Hg$_3$AsSe$_4$I, free-standing 2D crystal by HSE06@PBE -> calculated lowest direct bandgap 2.724 eV
Li2PCl5 (I4/m) by DFT (PBE) -> calculated lowest direct bandgap 0.529 eV
tetragonal Pb$_3$GeTe$_4$ (P4/mmm) by DFT (PBEsol) -> calculated lowest direct bandgap 0.415 eV
trigonal AlSc$_2$N$_3$ (P$\bar{3}$m1) by B3LYP -> calculated lowest direct bandgap 3.507 eV
rhombohedral Bi$_2$S$_3$ (R$\bar{3}$m), +1.5% biaxial strain parallel to (0001) by PBEsol0 -> calculated lowest direct bandgap 1.823 eV [measured: Bi2S3 (Pnma): smallest direct gap 1.7 eV (electrodeposited film)]
hexagonal MoSeTe (P6$_3$mc) by PBE+D3(BJ) -> calculated lowest direct bandgap 1.300 eV
rutile HfO$_2$ by HSE06@PBE -> calculated lowest direct bandgap 5.768 eV [measured: HfO2 (monoclinic, P21/c): smallest direct gap 5.61 eV (powder, 300 K, diffuse reflectance)]
ZrPtS4 (P2/m), -3% biaxial strain in the (100) plane, other dimensions held by PBE+rVV10L -> calculated lowest direct bandgap 0.616 eV
monoclinic Na$_2$In$_2$S$_3$ (C2/m) by PBE0@PBE -> calculated lowest direct bandgap 2.777 eV
wurtzite MgTe, (0001) biaxial strain, ε$_∥$ = -3.6%, ε$_⊥$ = 0 by DFT (PBEsol) -> calculated lowest direct bandgap 2.602 eV [measured: unstrained MgTe (β, wurtzite, P63mc): band gap 3.49 eV (direct)]
GeSi2N4 (Pm), +3% uniaxial strain along [100], other dimensions held by optB88-vdW -> calculated lowest direct bandgap 3.635 eV
orthorhombic ordered In$_{0.25}$Al$_{0.75}$As (Amm2), same cell size and shape as GaAl$_3$As$_4$ by HSE06@PBE -> calculated lowest direct bandgap 1.908 eV